Formula & Symmetry & Case & Functional & Remark & V/N [A^3/atom] & measured \\
\hline
intermetallic CaMnSn & P4/nmm & - & r2SCAN meta-GGA & not the ground state & 25.7 & volume = 25.16 Å³/atom (diffraction) \\
wolframite-type MgMoO4 & P2/c & -2.4% biaxial strain in the (001) plane & r2SCAN+rVV10 & - & 10.4 & unstrained MgMoO4 (C2/m): volume = 13.23 Å³/atom (293 K, diffraction) \\